DFT results

At the DFT (r2SCAN) level, sodium metaantimonite (space group C2/c) shows an average phonon frequency of the Na atoms of 161 cm⁻¹, an average phonon frequency of the Sb atoms of 161 cm⁻¹ and an average phonon frequency of the O atoms of 382 cm⁻¹. According to r2SCAN+rVV10, CrTeS4 (space group P2/m) has an average phonon frequency of the Cr atoms of 235 cm⁻¹, an average phonon frequency of the Te atoms of 133 cm⁻¹ and an average phonon frequency of the S atoms of 237 cm⁻¹. According to r2SCAN+rVV10, AgAuS2 (space group C2/m) has an average phonon frequency of the Ag atoms of 78 cm⁻¹, an average phonon frequency of the Au atoms of 111 cm⁻¹ and an average phonon frequency of the S atoms of 262 cm⁻¹. At the DFT (r2SCAN) level, BaRuIrO6 (space group P312) shows an average phonon frequency of the Ba atoms of 86 cm⁻¹, an average phonon frequency of the Ru atoms of 264 cm⁻¹, an average phonon frequency of the Ir atoms of 192 cm⁻¹ and an average phonon frequency of the O atoms of 436 cm⁻¹. According to r2SCAN+rVV10, Sr6N2Te3 (space group R-3c) has an average phonon frequency of the Sr atoms of 118 cm⁻¹, an average phonon frequency of the N atoms of 343 cm⁻¹ and an average phonon frequency of the Te atoms of 88 cm⁻¹. According to DFT (r2SCAN), Mg2Si5N8 (space group Cc) has an average phonon frequency of the Mg atoms of 279 cm⁻¹, an average phonon frequency of the Si atoms of 541 cm⁻¹ and an average phonon frequency of the N atoms of 649 cm⁻¹. According to r2SCAN+U, FeAlF6 (space group R-3) has an average phonon frequency of the Fe atoms of 287 cm⁻¹, an average phonon frequency of the Al atoms of 453 cm⁻¹ and an average phonon frequency of the F atoms of 332 cm⁻¹. According to r2SCAN+U, Sr3Cr2TiO9 (space group C2) has an average phonon frequency of the Sr atoms of 134 cm⁻¹, an average phonon frequency of the Cr atoms of 320 cm⁻¹, an average phonon frequency of the Ti atoms of 307 cm⁻¹ and an average phonon frequency of the O atoms of 406 cm⁻¹. At the DFT (r2SCAN) level, half-Heusler HoPtSb shows an average phonon frequency of the Ho atoms of 123 cm⁻¹, an average phonon frequency of the Pt atoms of 94 cm⁻¹ and an average phonon frequency of the Sb atoms of 135 cm⁻¹. According to r2SCAN+rVV10, In2BiSb (space group I-42d) has an average phonon frequency ⟨ω⟩ of 106 cm⁻¹, a Debye temperature from the mean phonon frequency of 203 K, a largest phonon DOS gap of 10 cm⁻¹, a zero-point energy of 19.7 meV atom⁻¹ and a specific heat at constant volume at 298 K of 0.173 kJ/(kg K). According to DFT (r2SCAN), strontium monoaluminate (space group P2_1) has an average phonon frequency of the Sr atoms of 128 cm⁻¹, an average phonon frequency of the Al atoms of 491 cm⁻¹ and an average phonon frequency of the O atoms of 469 cm⁻¹. According to DFT (r2SCAN), weberite lead pyroantimonate (space group Ima2) has an average phonon frequency of the Pb atoms of 76 cm⁻¹, an average phonon frequency of the Sb atoms of 233 cm⁻¹ and an average phonon frequency of the O atoms of 411 cm⁻¹. According to DFT (r2SCAN), Pr2Be2GeO7 (space group P-421m) has an average phonon frequency of the Pr atoms of 147 cm⁻¹, an average phonon frequency of the Be atoms of 655 cm⁻¹, an average phonon frequency of the Ge atoms of 308 cm⁻¹ and an average phonon frequency of the O atoms of 463 cm⁻¹. At the DFT (r2SCAN) level, potassium neodymium double tungstate (space group C2/m) shows an average phonon frequency of the K atoms of 137 cm⁻¹, an average phonon frequency of the Nd atoms of 136 cm⁻¹, an average phonon frequency of the W atoms of 198 cm⁻¹ and an average phonon frequency of the O atoms of 460 cm⁻¹. At the r2SCAN+rVV10 level, SnGe2Se3 (space group P3m1) shows an average phonon frequency of the Sn atoms of 91 cm⁻¹, an average phonon frequency of the Ge atoms of 109 cm⁻¹ and an average phonon frequency of the Se atoms of 117 cm⁻¹. At the DFT (r2SCAN) level, K3MnH5 (space group I4/mcm) shows an average phonon frequency of the K atoms of 101 cm⁻¹, an average phonon frequency of the Mn atoms of 133 cm⁻¹ and an average phonon frequency of the H atoms of 724 cm⁻¹. At the DFT (r2SCAN) level, barium tellurate (space group P2_1/c) shows an average phonon frequency of the Ba atoms of 97 cm⁻¹, an average phonon frequency of the Te atoms of 248 cm⁻¹ and an average phonon frequency of the O atoms of 437 cm⁻¹. According to DFT (r2SCAN), LaIr2O6 (space group P-31m) has an average phonon frequency of the La atoms of 107 cm⁻¹, an average phonon frequency of the Ir atoms of 188 cm⁻¹ and an average phonon frequency of the O atoms of 433 cm⁻¹. According to DFT (r2SCAN), BaLaCuO2(BO3) (space group P4bm) has an average phonon frequency of the Ba atoms of 100 cm⁻¹, an average phonon frequency of the La atoms of 140 cm⁻¹, an average phonon frequency of the Cu atoms of 209 cm⁻¹, an average phonon frequency of the B atoms of 878 cm⁻¹ and an average phonon frequency of the O atoms of 405 cm⁻¹. According to r2SCAN+rVV10, germanium(II) selenide (space group R-3m) has an average phonon frequency ⟨ω⟩ of 139 cm⁻¹, a Debye temperature from the mean phonon frequency of 266 K, a largest phonon DOS gap of 12 cm⁻¹, a zero-point energy of 25.8 meV atom⁻¹ and a specific heat at constant volume at 298 K of 0.315 kJ/(kg K). At the DFT (r2SCAN) level, LaRh3B2 (space group P6/mmm) shows an average phonon frequency of the La atoms of 103 cm⁻¹, an average phonon frequency of the Rh atoms of 155 cm⁻¹ and an average phonon frequency of the B atoms of 421 cm⁻¹. As measured, NbS2 (R3m) has a Debye temperature of 361 K (3-layer polytype, powder, calorimetric, relaxation calorimetry). According to r2SCAN+rVV10, 3R-NbS2 (space group R3m) has an average phonon frequency ⟨ω⟩ of 252 cm⁻¹, a Debye temperature from the mean phonon frequency of 483 K, a largest phonon DOS gap of 0 cm⁻¹, a zero-point energy of 46.9 meV atom⁻¹ and a specific heat at constant volume at 298 K of 0.417 kJ/(kg K). At the r2SCAN+rVV10 level, ordered Cd0.25Zn0.75Te (space group P-43m) shows an average phonon frequency of the Cd atoms of 103 cm⁻¹, an average phonon frequency of the Zn atoms of 135 cm⁻¹ and an average phonon frequency of the Te atoms of 114 cm⁻¹. At the DFT (r2SCAN) level, CuAuAl2Se4 (space group I-42m) shows an average phonon frequency of the Cu atoms of 116 cm⁻¹, an average phonon frequency of the Au atoms of 39 cm⁻¹, an average phonon frequency of the Al atoms of 295 cm⁻¹ and an average phonon frequency of the Se atoms of 158 cm⁻¹.